First-principles data

Q: What does HSE06+D3 give for trigonal Sc$_2$H$_2$IBr$_3$ [#156]?
A: The ρ is 4.567 g/cm3, the mean NN distance is 2.454 Å, the a is 3.640 Å, the lattice parameter c is 14.53 Å and the average nearest-neighbor distance at the 6-coordinate I site is 2.920 Å.

Q: What does hybrid DFT (HSE06) give for rhombohedral Cd$_4$MgSe$_2$Te$_3$ [#160]?
A: The theoretical minimum vertical band gap is 1.145 eV.

Task: estimate the r2SCAN+SOC result for monoclinic Rb$_2$BaSn$_2$Te$_4$ [#12].
Answer: CBM effective mass 0.25 mₑ

Task: estimate the RPA@r2SCAN result for LiCdPO4 [I-4].
Answer: heat of formation -2.20 eV/atom

Task: estimate the DFT (r2SCAN) result for monoclinic AgMgBi [#12].
Answer: mean atomic volume 25.0 A^3/atom

Q: What does DFT (PBEsol) give for tetragonal Y$_2$AuAg$_3$ [#99]?
A: The heat of formation is -0.49 eV/atom.

Task: estimate the r2SCAN+D3(BJ)-ATM result for monoclinic ZnCdH$_2$O$_2$F$_2$ [#6].
Answer: CBM effective mass 0.39 mₑ

Q: What does CHGNet 0.3.0 (machine-learned potential) give for trigonal ordered Mg$_{0.25}$Zn$_{0.75}$O [#156] ([0001] axis strained uniaxially by +1.5%)?
A: The mean atomic volume is 12.4 A^3/atom.

Task: estimate the DFT (PBEsol) result for Mg2Zn3S5 [R3m].
Answer: heat of formation -1.05 eV/atom

Task: estimate the hybrid DFT (HSE06) result for MoTi4C5 [I4/m].
Answer: theoretical band gap 0.00 eV

Q: What does DFT (PBEsol) give for Ga2O3 [Ia-3] (at 3 GPa) (remark: without LO-TO splitting)?
A: The highest-frequency Γ mode without LO–TO splitting is 709 cm⁻¹.
When Ga2O3 (beta (monoclinic), C2/m) at ambient pressure is measured, the highest zone-centre phonon is 766.2 cm⁻¹ (single crystal, Raman spectroscopy).

Task: estimate the DFT (r2SCAN) result for CaWO4 [P2/c] (+0.8% biaxial strain in the (100) plane).
Answer: lowest zone-centre optic mode frequency (negative when imaginary) 76.07 cm⁻¹, average high-frequency dielectric constant 3.888 and direction-averaged n(0) 1.972
Experimentally, unstrained CaWO4 (scheelite, I41/a) has an electronic permittivity of 3.65 (in the basal plane) and a refractive index of 1.92 (at 589 nm, mean index).

Q: What does DFT (r2SCAN) give for CdAl2SeTe3 [P1] (-1.5% uniaxial strain along [010])?
A: The total (electronic + ionic) dielectric constant is 9.4.

Q: What does DFT (r2SCAN) give for half-Heusler HfIrBi?
A: The heat of formation is -0.72 eV/atom.

Task: estimate the DFT (r2SCAN) result for cubic BaLa$_3$Pd [#221].
Answer: mean atomic volume 41.3 A^3/atom

Q: What does r2SCAN+D3(BJ) give for monoclinic KNa$_2$PO$_3$S [#8] (ε$_{biax}$ = -1.5% in the (001) plane)?
A: The theoretical minimum vertical band gap is 5.050 eV.

Task: estimate the HSE06+D3(BJ) result for monoclinic BiSb$_3$Se$_6$ [#8].
Answer: heat of formation -0.29 eV/atom

Task: estimate the PBEsol+DMFT result for TaVIn [Imma].
Answer: largest paramagnetic-state d-shell local moment at long times 0.326 μ_B, maximum equal-time d-shell moment 1.951 μ_B and quasiparticle mass renormalisation 1.224

Q: What does HISS give for Cu2InSnSb2 [R3m] (on the lattice of Au2InSnSb2) (remark: doubtful: it relaxed to a cell whose proportions differ from the given one's by over 8%)?
A: The theoretical band gap is 0.00 eV.

Q: What does r2SCAN-L give for cubic ordered Mg$_{0.75}$Zn$_{1.25}$Ge [#215]?
A: The mean atomic volume is 19.0 A^3/atom.

Task: estimate the GAM result for BaInPdCd [R3m].
Answer: heat of formation -0.26 eV/atom

Task: estimate the r2SCAN+D3(BJ) result for orthorhombic Rb$_2$PN$_5$ [#69] (remark: doubtful).
Answer: hole effective mass (harmonic mean over directions) 9.200 mₑ

Task: estimate the hybrid DFT (HSE06) result for tetragonal MgAg$_2$TiSe$_4$ [#82].
Answer: theoretical band gap 2.00 eV

Q: What does DFT (r2SCAN) give for tetragonal BeZn$_3$S$_4$ [#121]?
A: The hole effective mass (harmonic mean over directions) is 0.449 mₑ and the highest phonon frequency at q = 0 for the cell used in the calculation is 514.7 cm⁻¹.